Calculated properties

When Ga3InPAs3 in Pmm2, orthorhombic is calculated with r2SCAN+D3(BJ), the average volume per atom is 23.1 A^3/atom.
We ran hybrid DFT (HSE06) on Ga4Al2As5Sb in P3m1 and found that its C13 is 29.40 GPa, its C33 is 154.9 GPa, its C44 is 34.74 GPa, its Voigt-Reuss-Hill Poisson ratio ν_VRH is 0.242, its empirical Vickers hardness estimate is 6.429 GPa and its polycrystalline longitudinal elastic wave velocity vl is 5.114 km s⁻¹.
When BiSBr in P63mc, hexagonal (on the lattice of BiSeBr) is calculated with r2SCAN+rVV10, the calculated lowest direct bandgap is 2.088 eV. Measurements on BiSBr (Pnma) find a smallest direct gap of 2.03 eV (film, photothermal deflection spectroscopy).
We ran rMS-RPBEl on AuLaSe2 in C2/m, monoclinic (-2% biaxial strain in the (001) plane) and found that its average volume per atom is 31.8 A^3/atom.